First-principles data

[HSE06 hybrid DFT] wurtz-stannite Li₂CdSiS₄: computed min. direct gap = 3.89 eV; vs measured: band gap 3.76 eV
[HSE06 hybrid DFT] Y₆PtI₁₀ (No. 2): computed min. direct gap = 1.22 eV
[HSE06 hybrid DFT] Ga₃Al₂As₅ (No. 5): computed min. direct gap = 1.97 eV; vs measured: Al0.40Ga0.60As (alloy, F-43m): band gap 1.92 eV (film, 296 K, band-edge photoluminescence peak energy, composition by AES)
[r2SCAN+rVV10] perovskite potassium trifluoronickelate (No. 221): computed min. direct gap = 3.28 eV; vs measured: band gap 6.2 eV (cubic perovskite, approximate value)
[r2SCAN meta-GGA] Ca2Al2(B2O5)(BO3)2 (P-1): computed min. direct gap = 6.05 eV
[r2SCAN meta-GGA] GeVO₄ (No. 109): computed min. direct gap = 0.95 eV
[DFT (PBE)] CsCr₂Br₇ (No. 43): computed min. direct gap = 0.71 eV
[r2SCAN+rVV10] ReNCl₅ (No. 2): computed min. direct gap = 0.18 eV
[HSE06 hybrid DFT] Na₂CdSnTe₄ (No. 82): computed min. direct gap = 1.92 eV
[HSE06 hybrid DFT] Cu₂SiSe₃ (No. 36): computed min. direct gap = 1.83 eV, ρ = 5.14 g/cm3, decomposition energy ΔEd (compound minus competing phases) = -22 meV atom⁻¹; vs measured: Cu2SiSe3 (β, monoclinic, Cc): density 5.15 g/cm³
[HSE06 hybrid DFT] Ca3BN3 (Cmcm): computed min. direct gap = 2.40 eV
[HSE06 hybrid DFT] Hg₃IBr₅ (No. 36): computed min. direct gap = 3.08 eV
[HSE06 hybrid DFT] RbCd₄S₄Br (No. 156): computed min. direct gap = 2.37 eV
[HSE06 hybrid DFT] K₂Ga₂O(BO₃)₂ (No. 150): computed min. direct gap = 5.66 eV, ρ = 3.11 g/cm3, decomposition energy ΔEd (compound minus competing phases) = -22 meV atom⁻¹
[HSE06+D3] Cu₂ZrCl₆ (No. 148): computed min. direct gap = 3.21 eV, ρ = 3.53 g/cm3, decomposition energy ΔEd (compound minus competing phases) = 10 meV atom⁻¹
[HSE06 hybrid DFT] aluminum fluoride oxide (AlOF) (No. 59): computed min. direct gap = 7.72 eV
[HSE06 hybrid DFT] Si₂(CN₂)N₂ (No. 41): computed min. direct gap = 5.83 eV
[DFT (PBE)] thorium(IV) selenide (ThSe₂) (No. 62): computed min. direct gap = 0.64 eV
[HSE06 hybrid DFT] Na₂CeI₆ (No. 148): computed min. direct gap = 2.05 eV
[HSE06 hybrid DFT] Rb₂SrBr₄ (No. 139): computed min. direct gap = 5.22 eV
[r2SCAN+rVV10] 3R beta-indium sesquiselenide: computed min. direct gap = 0.69 eV; vs measured: smallest direct gap 1.16 eV (β, in the basal plane, 300 K, optical absorption)
[HSE06 hybrid DFT] Te4Se5 (P3m1): computed min. direct gap = 0.33 eV
[HSE06 hybrid DFT] LiLa(SO₄)₂ (No. 164): computed min. direct gap = 6.89 eV
[HSE06 hybrid DFT] LiScS2 (Cm): computed min. direct gap = 2.47 eV